We ran MS1 on WSiO₄ (space group No. 109) (remark: doubtful: it includes the strain energy of another functional's geometry) and found that its formation energy per atom is -2.04 eV atom⁻¹.
When Hf₄V (space group No. 12) is calculated with r2SCAN meta-GGA, the formation energy per atom is 0.08 eV atom⁻¹.
When Pt₂B (space group No. 123) is calculated with DFT-LDA (remark: doubtful: it includes the strain energy of another functional's geometry), the formation energy per atom is -0.09 eV atom⁻¹.
We ran RPA@r²SCAN on L10 VIr (space group No. 123) and found that its formation energy per atom is -0.53 eV atom⁻¹.
When LiTlCl₄ (space group No. 12) is calculated with PET-OMat-S+D3(BJ) (machine-learned potential), the formation energy per atom is -1.34 eV atom⁻¹.
We ran r2SCAN meta-GGA on FeNiZn₄Ag₂ (space group No. 123) (remark: doubtful: it includes the strain energy of another functional's geometry) and found that its formation energy per atom is 0.03 eV atom⁻¹.
Experimentally, GeS2 (P21/c) has a formation enthalpy of -125 kJ/mol (at 298 K, by fluorine bomb calorimetry). We ran WC on GeS₂ (space group No. 122) and found that its formation energy per atom is -0.33 eV atom⁻¹.
When CrWB₈ (space group No. 31) ((2+2) SL) is calculated with GGA-PBEsol, the formation energy per atom is -0.23 eV atom⁻¹.
When Sr₂H₂O₂ClBr (space group No. 156) is calculated with r2SCAN meta-GGA, the formation energy per atom is -2.31 eV atom⁻¹.
We ran MS-B86bl on GePbC (space group No. 109) (remark: doubtful: it includes the strain energy of another functional's geometry) and found that its formation energy per atom is 0.96 eV atom⁻¹.
We ran r²SCAN+D3(BJ) on CrB-type YGe (space group Cmcm) (remark: doubtful: it includes the strain energy of another functional's geometry) and found that its formation energy per atom is -1.03 eV atom⁻¹.
When V3Mo3Si2 (space group R32) (1 + 1 superlattice) is calculated with r²SCAN+SOC, the formation energy per atom is -0.52 eV atom⁻¹.
We ran HSE06 hybrid DFT on V₂CSn MAX phase (remark: doubtful: it includes the strain energy of another functional's geometry) and found that its formation energy per atom is -0.42 eV atom⁻¹.
When Y4O (space group C2/c) is calculated with SevenNet-0 (machine-learned potential), the formation energy per atom is -1.21 eV atom⁻¹.
When HfZrNb₄N₂ (space group No. 11) ((2+2) SL) is calculated with HSE06 hybrid DFT, the formation energy per atom is -0.88 eV atom⁻¹.
When In₃P₂As (space group No. 119) is calculated with DFT-LDA (remark: doubtful: it includes the strain energy of another functional's geometry), the formation energy per atom is -0.21 eV atom⁻¹.
We ran GGA-PBEsol on La₂Pd₂Ag (space group No. 65) and found that its formation energy per atom is -0.63 eV atom⁻¹.
When Al₂AsP (space group No. 187) ((1+1) SL) is calculated with PET-MAD-S 1.6 (machine-learned potential), the formation energy per atom is -0.36 eV atom⁻¹.
Experimentally, HgCN2 (phase not stated) has a formation enthalpy of 0.715 eV/atom (298 K). We ran RPA@r²SCAN on HgCN₂ (space group No. 166) and found that its formation energy per atom is 0.62 eV atom⁻¹.
We ran GGA-PBEsol on Ni₈N (space group No. 225) and found that its formation energy per atom is 0.02 eV atom⁻¹.
When Sr₂CeZrN₄ (space group No. 13) ((2+2) SL) is calculated with GGA-PBEsol, the formation energy per atom is -1.35 eV atom⁻¹.
We ran GGA-PBEsol on Co₆AlGa (space group No. 129) ((2+2) SL) and found that its formation energy per atom is -0.15 eV atom⁻¹.
We ran GGA-PBEsol on PdPtSi (space group P4/nmm) and found that its formation energy per atom is -0.68 eV atom⁻¹.
We ran HSE06 hybrid DFT on HfNbCr4 (space group F-43m) and found that its formation energy per atom is 0.66 eV atom⁻¹.
When MoAs (space group No. 109) is calculated with r2SCAN meta-GGA, the formation energy per atom is -0.24 eV atom⁻¹.
We ran r2SCAN meta-GGA on RhPt2AlGa (space group Cmmm) (1 + 1 superlattice) and found that its formation energy per atom is -0.78 eV atom⁻¹.
We ran GGA-PBEsol on Cu₃FeSe₂S₂ (space group No. 111) ((2+2) SL) and found that its formation energy per atom is -0.25 eV atom⁻¹.
We ran MACE-MPA-0+D3(BJ) (machine-learned potential) on SnPtSSe₃ (space group No. 8) and found that its formation energy per atom is -0.42 eV atom⁻¹.
When Ti₃Au (space group No. 123) is calculated with r2SCAN meta-GGA, the formation energy per atom is -0.26 eV atom⁻¹.
We ran r2SCAN meta-GGA on Co3Ni (space group P4/mmm) and found that its formation energy per atom is -0.02 eV atom⁻¹.
We ran revTPSS on RuAl₂ (space group No. 62) (remark: doubtful: it includes the strain energy of another functional's geometry) and found that its formation energy per atom is -0.60 eV atom⁻¹.
We ran AM05 on Pd2NiPtSi2 (space group P21/m) (4 + 4 superlattice) (remark: doubtful: it includes the strain energy of another functional's geometry) and found that its formation energy per atom is -0.72 eV atom⁻¹.